Computed values

Within rVV10, C40H24S2 (space group P-1) (at 2 GPa) is found to have an a-axis length of 7.027 Å, a unit cell dimension b of 8.288 Å, a c of 11.59 Å, a calculated density of 1.567 g cm⁻³, a mean distance to the closest neighbouring atom of 1.181 Å and a shortest center-to-vertex distance in the C coordination polyhedron of 1.084 Å. In experiments on C40H24S2 (P-1), a = 7.505, b = 8.63, c = 11.651 Å (single crystal, 200 K, single-crystal X-ray diffraction, on the paper's own axes).
ordered CaMg₀.₂₅Zn₀.₇₅Ge (space group Imm2, #44) was studied in DFT (PBEsol), where its calculated density equals 4.365 g cm⁻³, its mean distance to the closest neighbouring atom equals 2.695 Å, its a-axis length equals 4.342 Å, its unit cell dimension b equals 15.56 Å, its c equals 7.558 Å and its mean distance between the calcium site and the 12 closest atoms equals 3.180 Å.
Sc₄Fe (space group I4/m, #87) was studied in DFT (PBEsol), where its cell volume per atom equals 20.1 Å^3/atom.
Within AM05, Mo₃Co₃Ru₂ (space group Pmm2, #25) is found to have a magnetization M of 0.33 Bohr magnetons per atom.
Within DFT (r2SCAN), Zr₄Ir₂Co (space group R3̄m, #166) (P = 16 GPa) is found to have a magnetization M of 0.18 Bohr magnetons per atom.
Within PET-OMat-S (machine-learned potential), SnTe₂ (space group Pa3̄, #205) (biaxially strained by +1.5% in the (111) plane) is found to have a cell volume per atom of 37.4 Å^3/atom.
H3PO4 (space group Cm) (at 1 GPa) was studied in rev-vdW-DF2, where its calculated E_g (direct) equals 6.100 eV.
PbCdZn₂Se₄ (space group P3m1, #156) was studied in hybrid DFT (HSE06), where its calculated E_g (direct) equals 2.081 eV and its directionally averaged hole effective mass (harmonic mean) equals 0.666 m0.
Within vdW-DF3-opt1, Hf2N2Se (space group P-3m1) is found to have an energy relative to the P63/mmc phase of 14.58 meV atom⁻¹.
FeGa₂ (space group Fddd, #70) was studied in PET-OMat-S (machine-learned potential), where its cell volume per atom equals 13.6 Å^3/atom.
Mn3Pt2Pd5 (space group P4/mmm) was studied in PET-OMat-S (machine-learned potential), where its C44 equals 81.25 GPa, its Hill-averaged Poisson ratio equals 0.239, its polycrystalline longitudinal elastic wave velocity v_l equals 3.744 km/s, its polycrystalline shear wave velocity equals 2.192 km/s and its Debye temperature from elastic constants equals 292.9 K.
Within DFT (PBEsol), YSeS (space group Cm, #8) (remark: without LO-TO splitting) is found to have a highest optical phonon frequency at Γ of 391 cm-1.